DFT results

formula & space group & system & functional & remark & result & measured \\
\hline
cubic cesium lead trichloride & - & - & GGA-PBE & - & electron effective mass m* 0.26 m₀ & - \\
simple cubic bismuth & Pm-3m & - & revPBE+D3 & - & V/N 34.2 Å³ per atom & Bi (R-3m): volume = 35.39 Å³/atom (diffraction) \\
NiPd₂PtSi₂ & P3m1 & - & GGA-PBEsol & - & V/N 14.1 Å³ per atom & - \\
orthorhombic potassium niobium oxide & - & - & MACE-MPA-0+D3(BJ) (machine-learned potential) & - & V/N 13.4 Å³ per atom & volume = 12.94 Å³/atom (diffraction) \\
CuAgCo₂ & Cm & - & r²SCAN & - & net magnetic moment μ 0.90 μB per atom & - \\
Al₈Au₃Ti & C222 & - & GGA-PBE & - & V/N 18.2 Å³ per atom & - \\
Cu₃Co₃V₂ & C2/m & -3% [001] uniaxial strain & GGA-PBEsol & - & V/N 10.9 Å³ per atom & - \\
AuSn8Sb & C222 & +0.75% biaxial strain in the (001) plane & GGA-PBE & - & longest center-to-vertex distance in the Au coordination polyhedron 2.940 Å; (001) out-of-plane strain -0.797 % & - \\
Co₄GeTi & P-6m2 & - & GGA-PBE & - & formation energy per atom -0.12 eV per atom & - \\
V₂FeBa₃O₉ & P6₃/mmc & - & r²SCAN & - & maximum local spin moment 3.830 μB & - \\
La4LuSc3O12 & P-1 & +4.5% shear strain between [010] and [100] & GGA-PBEsol & doubtful & directional harmonic mean hole mass ⟨1/mh*⟩⁻¹ 1.184 m₀ & - \\
TiV2MoN4 & P3m1 & P3m1 order with 9% unlike pairs & GGA-PBEsol & - & mean density of states in a window of roughly ±0.4 eV centred on EF 0.394 states/eV per atom & - \\
Cu₂SrO₂ & I4₁/amd & (001) biaxial strain, ε = +0.8% & MACE-MPA-0 (machine-learned potential) & - & V/N 15.2 Å³ per atom & - \\
ZnGaAlSe4 & I-4 & at 1 GPa & r²SCAN & - & unit-cell edge length a 5.524 Å; cell parameter along the c axis 10.87 Å; density ρ 4.785 g/cm³; mean distance to the closest neighbouring atom 2.405 Å; shortest Al nearest-neighbour distance 2.395 Å; longest center-to-vertex distance in the Al coordination polyhedron 2.395 Å & - \\
ordered Hf₀.₄Zr₀.₂Ti₀.₄N & Imm2 & (100) biaxial strain, ε = +1.6% & MACE-MPA-0 (machine-learned potential) & - & V/N 11.3 Å³ per atom & - \\
Zr₂PbBaO₆ & P4/mmm & - & PBE+U & doubtful & electron effective mass m* 0.92 m₀ & - \\
NbCrTe₂O₁₀ & P4 & - & LAK & doubtful: it includes the strain energy of another functional's geometry & formation energy per atom -1.62 eV per atom & - \\
δ-titanium mononitride & - & - & r²SCAN & - & mean density of states in a window of roughly ±0.2 eV centred on EF 0.411 states/eV per atom; mean Fermi velocity ⟨vF⟩ 7.249 10⁵ m/s; Voigt–Reuss–Hill shear modulus 201.8 GPa; modulus of elasticity (Hill average) 494.6 GPa; elastic stiffness coefficient c11 621.5 GPa; elastic stiffness coefficient c12 139.6 GPa & shear modulus = 173 GPa (Brillouin scattering), Young's modulus = 345 GPa, C11 = 631 GPa (cubic), C12 = 165 GPa (cubic) \\
Sn₂NiAg₅ & Pmm2 & +2.4% [001] uniaxial strain & PW91 & - & mean density of states in a window of roughly ±0.2 eV centred on EF 0.328 states/eV per atom & - \\
PtNiAl2 & P4/mmm & +1.12% shear strain between [010] and [001] & CHGNet 0.3.0 (machine-learned potential) & - & softest optical mode frequency at q = 0 (negative if unstable) 81.51 1/cm & - \\
In₃CuAs₂Se₂ & P-4m2 & -3% [110] uniaxial strain & GGA-PBEsol & - & V/N 25.9 Å³ per atom & - \\
Ag₅Eu & P6/mmm & - & GGA-PBE & doubtful & mean density of states in a window of roughly ±0.2 eV centred on EF 0.882 states/eV per atom; spin polarisation near the Fermi level 55.09 % & - \\
Cr₂CuK₃O₈ & P-3m1 & - & GGA-PBEsol & - & density ρ 3.418 g/cm³; mean distance to the closest neighbouring atom 1.911 Å; unit-cell edge length a 5.614 Å; cell parameter along the c axis 7.348 Å; ⟨dNN⟩ (Cu site, 6-fold coordination) 2.124 Å & - \\
aluminum diboride (AlB₂) & P6/mmm & using the MgB₂ cell parameters & SevenNet-0 (machine-learned potential) & - & elastic stiffness coefficient c11 344.3 GPa; elastic stiffness coefficient c12 170.1 GPa; elastic stiffness coefficient c13 4.18 GPa; elastic stiffness coefficient c33 91.45 GPa; elastic stiffness coefficient c44 -39.44 GPa & - \\
Sn2Se3Te & P3m1 & - & r2SCAN+D3(BJ) & - & formation energy per atom -0.13 eV per atom & - \\
ordered Zr₀.₅Ti₀.₅Si₀.₇₅Ge₀.₂₅ & Pm & - & PET-OMat-S (machine-learned potential) & - & softest optical mode frequency at q = 0 (negative if unstable) 134.8 1/cm & - \\
MnNa₂Ge₃O₉ & P6₃/m & - & PBE+U & - & maximum local spin moment 3.090 μB & - \\
B2 ZnY & - & - & GGA-PBEsol & - & unit-cell edge length a 3.520 Å; density ρ 5.874 g/cm³; mean distance to the closest neighbouring atom 3.048 Å & a = 3.578 Å (diffraction) \\
GeSi₂O₆ & C222 & -1% [100] uniaxial strain & MACE-MPA-0 (machine-learned potential) & - & strain energy 0.584 meV atom⁻¹; uniaxial stress σ (positive in tension) -1.249 GPa & - \\
actinium dihydride (AcH₂) & Fm-3m & - & r²SCAN & without LO-TO splitting & highest optical phonon frequency at Γ 941 1/cm & - \\
MnFeNi & P3m1 & +3.6% shear strain between [0001] and [1-100] & GGA-PBEsol & - & mean density of states in a window of roughly ±0.2 eV centred on EF 1.278 states/eV per atom; mean Fermi velocity ⟨vF⟩ 2.797 10⁵ m/s; strain energy 5.036 meV atom⁻¹; shear stress τ 4.476 GPa & - \\
LiInSe2 & Pna21 & -2% biaxial strain in the (010) plane & GGA-PBEsol & - & calculated smallest valence-to-conduction band gap at the same k-point 1.661 eV & unstrained LiInSe2 (Pna21): band gap = 2.8 eV (295 K, optical absorption) \\